DFT results

Ta2MnFe3 (P63/mmc) was studied in r2SCAN, where its average volume per atom equals 13 Å³ per atom.
Mg5SeS4 (R-3m, #166) was studied in r2SCAN, where its average volume per atom equals 18 Å³ per atom.
2H-AuAlO2 (P6_3/mmc, #194) was studied in r2SCAN+U+rVV10, where its average volume per atom equals 11 Å³ per atom.
Within r2SCAN, the bismuth niobium tungsten oxide Bi3Nb12WO36 (P1, #1) is found to have an average volume per atom of 13 Å³ per atom.
intermetallic RhAu8 (I4/mmm, #139) was studied in r2SCAN+rVV10, where its average volume per atom equals 17 Å³ per atom.
Within r2SCAN+rVV10, PbCN2 (Pnma, #62) is found to have an average volume per atom of 16 Å³ per atom. Experimentally, PbCN2 (Pna21) has a volume of 15.75 Å³/atom (diffraction).
Within r2SCAN, Lu7Y8ScO16(O2)8 (Cm) is found to have an average volume per atom of 12 Å³ per atom.
monoclinic SrAl2O4 was studied in HSE06, where its average volume per atom equals 14 Å³ per atom. Measurements on it find a volume of 13.71 Å³/atom (diffraction).